{"compound": "InGa3AlP5", "space_group": "Imm2", "method": "HSE06", "calculated bandgap [eV]": 2.12}
{"compound": "LiBO2", "space_group": "C2/c", "method": "HSE06+D3", "calculated bandgap [eV]": 7.74, "experimental value": "LiBO2 (P21/c): optical gap 7.56 eV (vacuum-UV transmission cutoff)"}